Simulation summary

[PBEsol] CdGaSn2 (space group P4/mmm): formation enthalpy = 0.04 eV per atom
[PET-OMat-S (machine-learned potential)] LaCu5 (space group F-43m): longitudinal wave speed cL in a polycrystal = 3.818 km s⁻¹, shear sound speed (polycrystalline) = 1.512 km s⁻¹, Debye temperature from elastic constants = 204.5 K; vs experimental value: LaCu5 (Haucke compound, P6/mmm): Debye temperature 258.9 K (polycrystal, calorimetric, low-temperature calorimetry)
[PBEsol] B3P2Bi (space group P3m1): formation enthalpy = 0.20 eV per atom
[rSCAN] double perovskite barium lutetium tantalate: volume per atom = 14.8 Å3/atom
[r2SCAN] tetragonal ordered Cs₀.₅Rb₀.₅MgAs (space group P4mm): formation enthalpy = -0.83 eV per atom
[PBEsol] hexagonal ordered Cd₀.₅Mg₀.₅O (space group P6₃/mmc): formation enthalpy = -1.23 eV per atom
[optB88-vdW] TaPd2 (space group Immm): volume per atom = 15.8 Å3/atom; vs experimental value: volume 15.36 Å³/atom (diffraction)
[r2SCAN] orthorhombic GaRu₂Y₂ (space group Immm): DOS within ~0.2 eV of EF = 0.714 states/eV per atom